Experiment gives AgAlO2 (Pna21) a volume of 12.73 Å³/atom (diffraction). With DFT-r2SCAN, we obtain for orthorhombic silver aluminum oxide an average volume per atom of 12.7 Å³/atom.
With DFT (LDA), we obtain for Au1 Cu1 Ni2 (space group P4/mmm, no. 123) a D(E) averaged from about 0.2 eV below to about 0.2 eV above EF of 1.240 states/eV per atom, a ⟨vF⟩ of 2.608 10⁵ m/s, a spin polarization near EF of -47.84 % and a maximum local spin moment of 0.330 μ_B.